compound & symmetry & system & experiment & theory & remark & result \\
\hline
Sn2GeSe6 & P-31m & sheet, 2 layers & - & LAK & - & conduction band minimum below the vacuum level 5.3 eV \\
Na2TaNbO6 & Fm-3m & - & - & GGA-PBE & doubtful & direction-averaged hole mass m_h (harmonic mean) 1.698 m_0 \\
monoclinic ordered Ga0.4Al0.6Sb & Cm & neutral aluminum-site vacancy (VAl) (site 2 of 3), 30-atom simulation cell & - & PBE+D3(BJ) & doubtful & total spin magnetic moment of the cell 0.327 μ_B; maximum site-projected spin moment 0.057 μ_B \\
monoclinic Co3Fe & P2/m & - & - & GGA-PBEsol & - & a 4.251 Å; b 2.473 Å; c-axis lattice parameter 8.204 Å; D_calc 9.116 g/cm³; mean nearest-neighbor separation 2.439 Å; conventional unit-cell parameter β 100.7 ° \\
tetragonal SnPbO2 & P4mm & 2D sheet, 2 layers thick & - & rev-vdW-DF2 & doubtful & conduction band minimum below the vacuum level 4.5 eV \\
beta-Y2Si2O7 & C2/m & (110) surface, 10.7 Å film & - & PBE0@PBE & - & computed min. direct gap 6.709 eV \\
orthorhombic germanium monosulfide & - & 2D sheet, 4 layers thick & GeS (Pnma): electron affinity 4.11 eV (photoemission ionisation energy minus band gap) & HSE06@PBE & - & conduction band minimum below the vacuum level 3.3 eV \\
GaAl3B2As6 & Cm & - & - & PET-OMat-S (machine-learned potential) & - & average volume per atom 20 Å³ per atom \\
2H-WSSe & P63mc & 2D sheet, 3 layers thick & - & PBE+D3(BJ) & doubtful & E_vac − E_VBM 3.7 eV \\
monoclinic Sc3LiNa2N3Cl3 & Cm & - & - & GGA-PBEsol & - & relative permittivity ε_r (electronic contribution, averaged over directions) 4.904; mean long-wavelength refractive index 2.215 \\
rhombohedral GaInMg3O6 & R3m & substitutional nitrogen impurity at the oxygen site (NO) (site 3 of 6), substituted fraction x = 1/18 & - & GGA-PBEsol & - & total spin magnetic moment of the cell 1 μ_B; maximum site-projected spin moment 0.488 μ_B \\
tetragonal TlCu2S2(101) slab & I4/mmm & thickness t = 10.7 Å & - & GGA-PBEsol & - & mean nearest-neighbor separation 2.436 Å; film thickness t from the outermost nuclear positions 9.882 Å; smallest interatomic separation 2.181 Å \\